First-principles data

CaCd3 (No. 221) / r2SCAN / formation enthalpy -0.2 eV/atom; vs observed: CaCd3 (phase not stated): formation enthalpy = -126 kJ/mol
ordered Hg0.5Cd0.5O (No. 166) / r2SCAN+rVV10 / D_calc 8.88 g/cc / atomization energy per atom 2.83 eV/atom
CaSnN2 (No. 122) / HSE06 / formation enthalpy -0.4 eV/atom
CsBiTe (No. 129) / HSE06 / theoretical bandgap energy 0.0 eV
BaS3 (P21212) / HSE06 / theoretical bandgap energy 2.0 eV; vs observed: BaS3 (P-421m): band gap = 2.6 eV (film, 295 K, optical transmission)
chalcopyrite AgGaS2 / r2SCAN / high-frequency dielectric constant ε∞ (r2SCAN) 6.22; vs observed: electronic permittivity = 5.7 (chalcopyrite)
Na6Li2Hg (I4/mmm) / r2SCAN / mean atomic volume 30 A^3/atom
OII-HfO2 / r2SCAN / high-frequency dielectric constant 5.32 / frequency of the softest optical mode at the Brillouin-zone center 83 cm⁻¹ / wavenumber of the highest vibrational mode at the Brillouin zone center with TO–LO splitting 706 cm⁻¹ / average polar-mode frequency ⟨ω⟩ 210 cm⁻¹; vs observed: HfO2 (phase not stated): electronic permittivity = 4 (from refractive index squared)
LiBeB (No. 62) / r2SCAN, from the optical spectrum / free-carrier plasma energy 3.85 eV
CaCu2Ge2 (No. 139) / PBEsol / electrical resistivity at 300 K 10 μΩ-cm
Ba4HgSn6 (No. 187) / r2SCAN+rVV10, from the Fermi surface / mean intraband plasma frequency 1.65 eV
Sr2(BH4)I3 (No. 6) / r2SCAN / D_calc 3.58 g/cc / atomization energy per atom 3.40 eV/atom